Computed values

Compound & Symmetry & Case & Theory & Remark & Result & experiment \\
\hline
Co₃TlInO₈ & Cm & - & OFR2 & - & magnetic moment 0.08 Bohr magnetons per atom & - \\
La₂AgCu & Pmn2₁ & point defect Pt(Ag), 1 out of 8 & GGA-PBEsol & - & substitution energy -1.96 eV & - \\
BeHg2S3 & Cmc21 & - & r²SCAN & - & ΘD (elastic) 238.4 K & - \\
SnGeTe₂ & Fdd2 & - & HISS & - & theoretical maximum gap around the Fermi energy 0.740 eV; theoretical occupied-unoccupied gap 0.740 eV & - \\
Bi3S4 & R-3m & I substituting for S (3-fold site), 1 in 16 & HSE06+D3(BJ) & - & substitution energy 0.45 eV & - \\
Y₄ZnGa₃ & Imm2 & (100) surface plane, d_slab = 7.9 Å & r2SCAN+rVV10 & - & workfunction 3.22 eV & - \\
M-yttrium niobate & - & point defect C(O) (4-fold site), 1 out of 16 & r²SCAN & - & theoretical maximum gap around the Fermi energy 1.387 eV; theoretical occupied-unoccupied gap 1.387 eV & undoped YNbO4 (monoclinic fergusonite, C2/c): band gap = 4.55 eV (powder, UV-vis diffuse reflectance) \\
Ni₂PTe₂ & P6₃/mmc & - & r2SCAN+D3(BJ) & - & near-Fermi-level density of states (DOS, window half-width ≈ 0.4 eV) 0.512 states/eV per atom & - \\
HfZrAsP & R3m & neutral point defect Pᵢ, vs. pure elements, 28 atoms/cell & MS0 & doubtful: it includes the strain energy of another functional's geometry & defect formation enthalpy ΔHf 3.06 eV & - \\
Ni₅Sn & Cmmm & (100) surface plane, d_slab = 3.7 Å & HSE & - & theoretical electronic band gap 0.00 eV & - \\
Pb3ZrTiSnO9 & Cm & - & r²SCAN & - & calculated density 8.255 g/cm³; average distance from each atom to its closest neighbor 2.069 Å; unit-cell parameter a 10.15 Å; lattice parameter b 5.729 Å; lattice parameter c 7.086 Å; β angle of the conventional unit cell 91.61 ° & - \\
YInAl₆N₈ & Pm & point defect Pb(Al) (site 2 of 6), 1 out of 12 & r²SCAN & - & unit-cell parameter a 5.615 Å; lattice parameter b 3.283 Å; lattice parameter c 10.73 Å; mean dopant-site bond length (CN = 4) 2.233 Å; change in average atomic volume 4.188 % & - \\